Calculated properties

When CdHgSeTe in R3m, No. 160 (+3% biaxial strain in the (0001) plane) is calculated with PET-MAD-S 1.6 (machine-learned potential), the volume is 33.4 Å³ per atom.
When cubic titanium disulphide in Fd-3m, No. 227 (+1.5% biaxial strain in the (001) plane) is calculated with MACE-MPA-0 (machine-learned potential), the volume is 20.3 Å³ per atom. Experiment gives unstrained TiS2 (C2/m) a volume of 39.12 Å³/atom (diffraction).
When InAlTe3 (indium aluminum telluride) in P63/mmc, No. 194 is calculated with DFT (LDA), the volume is 30.3 Å³ per atom.
When BiScO3 in P3m1 is calculated with SevenNet-l3i5 (machine-learned potential), the volume is 13.7 Å³ per atom. Experiment gives BiScO3 (C2) a volume of 13.73 Å³/atom (diffraction).
We ran DFT-PBE on Ge2BiGa3Se8 in C222, No. 21 and found that its volume is 24.4 Å³ per atom.
We ran DFT-r2SCAN on TaSi3C4 in Cm, No. 8 and found that its volume is 10.8 Å³ per atom.
When SiGeO4 in Cmmm (-2.25% biaxial strain in the (001) plane) is calculated with PET-MAD-S 1.6+D3(BJ) (machine-learned potential), the volume is 8.2 Å³ per atom.
When fcc platinum is calculated with GFN1-xTB (tight binding), the volume is 17.3 Å³ per atom. Measurements on it find a volume of 15.09 Å³/atom (diffraction).
When VTi2ZrN4 in P2/m is calculated with PET-OMat-S (machine-learned potential), the volume is 10.1 Å³ per atom.
When Ga4AlAs5 (gallium aluminum arsenide) in Cm, No. 8 is calculated with PET-MAD-S 1.6+D3(BJ) (machine-learned potential), the volume is 22.5 Å³ per atom.
When the Pd-Al-Pb compound Pd4Al3Pb in R3, No. 146 is calculated with DFT-PBE, the volume is 16.4 Å³ per atom.
When Si3Ge in P-4m2 is calculated with DFT-PBE, the volume is 21.3 Å³ per atom.
When ZrVTe8 (zirconium vanadium telluride) in P422, No. 89 (+0.5% uniaxial strain along [110]) is calculated with DFT-PBEsol, the volume is 28.6 Å³ per atom.
When Mn2GaSi (manganese gallium silicide) in Pmn21, No. 31 (no spin) is calculated with DFT-PBE, the volume is 12.3 Å³ per atom.
We ran DFT-PBEsol on La4O4SSe in P2/m (+3.6% biaxial strain in the (001) plane) and found that its volume is 20.4 Å³ per atom.
We ran PBE+D3(BJ) on WSTe in P63mc, No. 186 and found that its volume is 20.4 Å³ per atom.